First-principles data

Within r2SCAN meta-GGA, a substitutional zirconium impurity at the tin site (Zr_Sn) (site 1 of 2) in a sheet of Sn₃Se₂S₄ (1 in 12) is found to have an E_vac − E_CBM of 5.5 eV.
Within MACE-MPA-0 (machine-learned potential), tetragonal Mg₂SnZrO₆ (space group I4/m) is found to have a cell volume per atom of 13 Å³/atom.
Within revTPSS, the zincblende hafnium monocarbide (110) surface (space group F4̄3m) (3.6 Å film) is found to have an E_vac − E_CBM of 3.0 eV.
Within PBEsol+D3, a freestanding sheet of rhombohedral BiSbSTe₂ (space group R3m) (1 layer) (remark: doubtful: it includes the strain energy of another functional's geometry) is found to have a formation energy per atom of -0.2 eV per atom.
Within r2SCAN meta-GGA, GaSnTe2 (space group P4/mmm) is found to have a lattice parameter a of 4.355 Å and a cell parameter along the c axis of 6.108 Å.
Within HSE06@PBE, the (101) surface of tetragonal bismuth oxyselenide (Bi₂O₂Se) (space group I4/mmm) (11.1 Å film) is found to have an E_vac − E_CBM of 3.0 eV.
the rhombohedral Pb₅Sb (101̄0) surface (space group R32) (6.9 Å film) was studied in DFT (PBEsol), where its mean nearest-neighbor separation equals 3.156 Å, its film thickness (nucleus to nucleus) equals 4.566 Å and its separation of the closest pair of atoms equals 3.055 Å.
Within r2SCAN meta-GGA, the (001) surface of cubic elemental silver (Ag) (space group Fm3̄m) (6.2 Å film) is found to have a DOS near E_F (about ±0.2 eV) of 0.345 states/eV per atom.
Within PBE+D3(BJ), trigonal Mo₄S₄Se₃Te (space group P3m1) is found to have a calculated electronic gap between occupied and empty levels of 0.000 eV.
Within r2SCAN meta-GGA, rhombohedral In₃Ga₄P₂As₅ (space group R3m) is found to have a lattice parameter a of 4.097 Å and a cell parameter along the c axis of 70.53 Å.
The (100) surface of GaAl4P5 (space group I-4) (13.0 Å film) was studied in DFT (PBEsol), where its VBM depth below vacuum equals 5.6 eV.
cubic BTO was studied in r2SCAN meta-GGA, where its polycrystalline longitudinal sound velocity equals 7.511 km s⁻¹, its transverse acoustic velocity v_T in polycrystalline form equals 4.447 km s⁻¹ and its elastic-constant Debye temperature T_D equals 627.3 K. As measured, BaTiO3 (P4mm) has a longitudinal speed of sound of 5.65 km/s (density 5.5 g/cm3) and a transverse speed of sound of 3.16 km/s (ceramic, poled, 90° cut to poling axis).
The (100) surface of Zn2NCl (space group Pna21) (9.1 Å film) was studied in MACE-MPA-0 (machine-learned potential), where its surface energy per unit area equals 0.7 J/m².
The (110) surface of tetragonal chromium disilicide (CrSi₂) (space group I4/mmm) (4.3 Å film) was studied in DFT (PBEsol) (remark: doubtful), where its surface energy per unit area equals 2.2 J/m².
Within DFT (PBE), the (110) surface of LaTaO4 (space group C2/m) (7.7 Å film) is found to have a surface energy per unit area of 0.4 J/m².
cubic AlGa₃P₄ (space group P4̄3m) was studied in DFT (PBEsol), where its cell volume per atom equals 21 Å³/atom.
triclinic BiSbAsPO₁₀ (space group P1) was studied in DFT (PBE) (remark: doubtful), where its electron effective mass m* equals 0.85 m_0.
Within HSE06@PBE, a sheet of CdCl2 (space group R-3m) (5 layers) is found to have a VBM depth below vacuum of 8.9 eV.
hexagonal WMoCo₆ (space group P6̄m2) was studied in SevenNet-l3i5 (machine-learned potential), where its shear modulus (VRH average) equals 85.49 GPa, its E_VRH equals 230.7 GPa, its C11 equals 377.0 GPa, its C12 equals 207.1 GPa, its C13 equals 168.4 GPa and its C33 equals 453.9 GPa.
A sheet of SnGeSe2 (space group Pmc21) (1 layer) was studied in PBE0@PBE (remark: doubtful), where its VBM depth below vacuum equals 5.4 eV.
Within rev-vdW-DF2, trigonal WMo₃STe₇ (space group P3m1) is found to have a formation energy per atom of -0.3 eV per atom.
the α-molybdenum monoboride (110) surface (4.4 Å film) was studied in DFT-LDA, where its DOS near E_F (about ±0.4 eV) equals 0.521 states/eV per atom.
A neutral Ba vacancy in BaPtP (space group P213) (24-atom cell) was studied in DFT-LDA, where its mean radial shift ⟨Δr⟩ of the defect's first neighbours (negative if inward) equals -0.022 Å and its maximum atomic displacement in the host lattice equals 0.167 Å.
Within rSCAN, tetragonal Pd₄SiGe₃ (space group I4mm) is found to have a calculated band gap E_g of 0.0 eV.
Within r2SCAN meta-GGA, MgCd2ZnS2O2 (space group Amm2) (remark: doubtful: it includes the strain energy of another functional's geometry) is found to have a formation energy per atom of -1.4 eV per atom.
A sheet of WMoS3Se (space group Cm) (1 layer) was studied in HSE06 hybrid DFT, where its calculated band gap E_g equals 2.4 eV.
Within r2SCAN meta-GGA, a freestanding sheet of orthorhombic boron nitride (BN) (space group Fmm2) (4 layers) is found to have an E_vac − E_CBM of 1.7 eV. In the lab, BN (cubic, F-43m) shows an electron affinity of -0.3 eV.
Within rev-vdW-DF2, trigonal PtMoSe₃Te (space group P3m1) is found to have a lattice parameter a of 3.477 Å and a cell parameter along the c axis of 12.81 Å.
Within DFT (PBEsol), InAlGa2PAs3 (space group Pm) is found to have a cell volume per atom of 23 Å³/atom.
Within r2SCAN+rVV10, a neutral Se-on-Bi antisite (next to 3 S and 3 Se) in Bi2Sb2S3Se3 (space group Cm) (30-atom cell, from the pure elements) (remark: doubtful: it includes the strain energy of another functional's geometry) is found to have a formation enthalpy of 2.0 eV.
Within MS2, the orthorhombic PbGeSSe (100) surface (space group Pmn2₁) (8.0 Å film) (remark: doubtful: it includes the strain energy of another functional's geometry) is found to have a surface energy per unit area of 0.2 J/m².
A neutral selenium antisite on the cadmium site (Se_Cd) (site 1 of 3) in monoclinic CdZnSSe (space group Cm) (36-atom cell) was studied in HSE06@PBE, where its calculated largest spacing between adjacent energy levels near the Fermi level equals 1.917 eV and its calculated electronic gap between occupied and empty levels equals 1.917 eV. As measured, Cd0.5Zn0.5S0.5Se0.5 (wurtzite, P63mc) has a band gap of 2.43 eV (film, 300 K, optical transmission).